{"formula": "HfNb₃Pt₈", "sg": "Immm, orthorhombic", "xc": "r²SCAN", "volume [Å3/atom]": 16}
{"formula": "Co₂Ge₃Hf₃W", "sg": "Amm2, orthorhombic", "xc": "r²SCAN", "enthalpy of formation [eV atom⁻¹]": -0.5}
{"formula": "MgMo₂O₈Zn", "sg": "P2, monoclinic", "xc": "mBJ", "remark": "doubtful: the differences between the cells may be largely numerical noise or rounding", "mh* (harmonic average over directions) [m0]": 2.808}
{"formula": "Mg2CdHg2Te5", "sg": "C222", "xc": "r²SCAN", "volume [Å3/atom]": 35}
{"formula": "F₃Lu", "sg": "P6₃/mmc, hexagonal", "xc": "WC", "mh* (harmonic average over directions) [m0]": 2.333}
{"formula": "UPt2Sn", "sg": "P63/mmc", "case": "+1.6% biaxial strain in the (0001) plane", "xc": "r²SCAN", "remark": "doubtful: the cell isn't fully relaxed", "volume [Å3/atom]": 22}
{"formula": "BTa", "sg": "Pnma, orthorhombic", "xc": "r²SCAN", "density of states N(E) averaged over approximately EF ± 0.2 eV [states/eV per atom]": 0.178, "isotropic shear modulus μ (Hill approximation) [GPa]": 227.9, "polycrystalline Young's modulus (Hill) [GPa]": 545.8, "νH": 0.197, "polycrystalline longitudinal sound velocity [km/s]": 6.533, "transverse sound velocity vt of the polycrystalline aggregate [km/s]": 4.012}
{"formula": "Ru₄Ti₅W", "sg": "P4/mmm, tetragonal", "xc": "PET-OMat-S (machine-learned potential)", "lowest optical phonon frequency at Γ (imaginary shown as negative) [cm⁻¹]": 62.11}
{"formula": "PdTe", "sg": "Fm3̄m, cubic", "xc": "optB88-vdW", "remark": "without LO-TO splitting", "ω_max(Γ) [cm⁻¹]": 133}
{"formula": "Ti3C2Si", "sg": "P63/mmc", "measured": "volume 11.96 Å³/atom (diffraction)", "xc": "r2SCAN+rVV10", "volume [Å3/atom]": 12}
{"formula": "BrCl₅Cs₂Sn", "sg": "I4mm, tetragonal", "xc": "r2SCAN+D3(BJ)", "remark": "doubtful", "mh* (harmonic average over directions) [m0]": 1.490}
{"formula": "CaIrO3-type Al₂O₃", "sg": "Cmcm, orthorhombic", "case": "external pressure of 3 GPa", "measured": "Al2O3 (R-3c) at ambient pressure: volume 8.50 Å³/atom (diffraction)", "xc": "r²SCAN", "volume [Å3/atom]": 8}
{"formula": "Ge₆SSe₄Te", "sg": "Cm, monoclinic", "xc": "r²SCAN", "remark": "doubtful", "effective mass of electrons [m0]": 0.22}
{"formula": "ordered Cd₀.₅Zn₀.₅S", "sg": "P3m1, trigonal", "case": "(0001) biaxial strain, ε∥ = +2%, ε⊥ = 0", "xc": "LDA", "calculated Eg [eV]": 1.4}
{"formula": "Bi₂CaFeO₆", "sg": "R3, rhombohedral", "xc": "r²SCAN", "enthalpy of formation [eV atom⁻¹]": -1.7}
{"formula": "Ba₃Cl₂O₅Tb₂", "sg": "I4/mmm, tetragonal", "xc": "SevenNet-l3i5 (machine-learned potential)", "incompressibility [GPa]": 62}